First-principles data

According to HISS+SOC, SrLaAg2Ga2 (P-3m1) has a cell volume per atom of 25.5 Å3/atom. According to r2SCAN+SOC, HfCuNiAl (P63mc) has a cell volume per atom of 14.6 Å3/atom. At the HSE06+D3 level, CSe2 (Cmce) (at 1.5 GPa) shows a calculated band gap of 2.57 eV. At the r²SCAN level, Ti2Zn2InGa (P-6m2) (remark: doubtful) shows an e-ph resistivity at 300 K (I ∥ ab) of 48.10 uOhm cm, a c-axis ρe-ph at 300 K of 37.35 uOhm cm, a dimensionless electron–phonon coupling λel-ph of 0.105 and an electronic mean free path at T = 300 K of 14.69 nm. According to SCAN0, Ca3SiO (Imma) (+1% biaxial strain in the (001) plane) has a calculated Eg^dir of 1.284 eV. Experiment gives unstrained Ca3SiO (Imma) a band gap of 0.87 eV (powder, diffuse reflectance). At the GGA-PBEsol level, InAl3N2As2 (P3m1) (remark: doubtful) shows an electrical resistivity at 300 K of 56.1 uOhm cm. At the SevenNet-0 (machine-learned potential) level, Zr4InB2Se (P-6m2) shows a ΔHf of -0.83 eV per atom. According to PET-MAD-S 1.6 (machine-learned potential), Hf2Ti3VN6 (P-3m1) has a C44 of 185.8 GPa, a ν (Hill average) of 0.253, a vL (polycrystal) of 7.143 km s⁻¹, an isotropic aggregate VS of 4.106 km s⁻¹ and a θD from elastic constants of 628.1 K. At the GGA-PBEsol level, Ga4AlN4Sb (R3m) shows a ΔHf of -0.49 eV per atom. At the GGA-PBEsol level, Y3C2 (P-3m1) shows a cell volume per atom of 20.4 Å3/atom. At the SevenNet-l3i5 (machine-learned potential) level, antifluorite Rb2O (Fm-3m) shows a ΔHf of -0.91 eV per atom. Experimentally, it has a formation enthalpy of -78.9 kcal/mol (marked doubtful in source). At the r²SCAN level, AlPbP (P3m1) shows a mass per unit volume of 5.687 g/cm3, a mean NN distance of 2.493 Å, a lattice parameter a of 3.779 Å, a c of 12.52 Å and a Pb-site bond length averaged over the 4 nearest neighbours of 3.399 Å. According to GGA-PBEsol, Cd2As2O7 (C2/c) has a ⟨ε∞⟩ of 3.854 and a long-wavelength index of refraction (isotropic average) of 1.963. According to HSE, rock-salt CaSe (Fm-3m) (+0.5% uniaxial strain along [111]) has a calculated band gap of 3.03 eV. As measured, unstrained CaSe (Fm-3m) has a band gap of 3.85 eV. According to HSE, Mg5CdTe2SSe3 (Pmm2) has a ΔHf of -1.12 eV per atom. At the r²SCAN level, Hf3N4 (C2/m) (-1.5% biaxial strain in the (001) plane) shows a lowest zone-center optical phonon frequency (negative if imaginary) of 96.99 1/cm. At the DD-r2SCANH level, K2AgSbO4 (I-4) (-1% biaxial strain in the (001) plane) shows a calculated band gap of 3.84 eV. At the GGA-PBEsol level, MgSbAs (Pna21) shows a CBM effective mass of 0.43 m_e. According to PET-OMAD-S (machine-learned potential), NbPtGa (F-43m) has a lowest zone-center optical phonon frequency (negative if imaginary) of 193.9 1/cm. According to HSE06+D3, rhombohedral S (R-3) (at 0.5 GPa) has a lowest zone-center optical phonon frequency (negative if imaginary) of 76.92 1/cm. At the HSE level, Sc3Sb (Pm-3n) shows a ΔHf of -0.55 eV per atom. According to TPSS, Si5Ge3 (P1) (remark: doubtful: it includes the strain energy of another functional's geometry) has an enthalpy of mixing ΔH_mix with respect to pure Ia-3 silicon and Ia-3 germanium of 29.34 meV/atom. At the LDA level, Li3IrO4 (Cmmm) (remark: not the ground state; doubtful) shows a ΔHf of -1.79 eV per atom. At the r²SCAN level, La2Pt4Zn3Ag (C222) shows a cell volume per atom of 19.8 Å3/atom.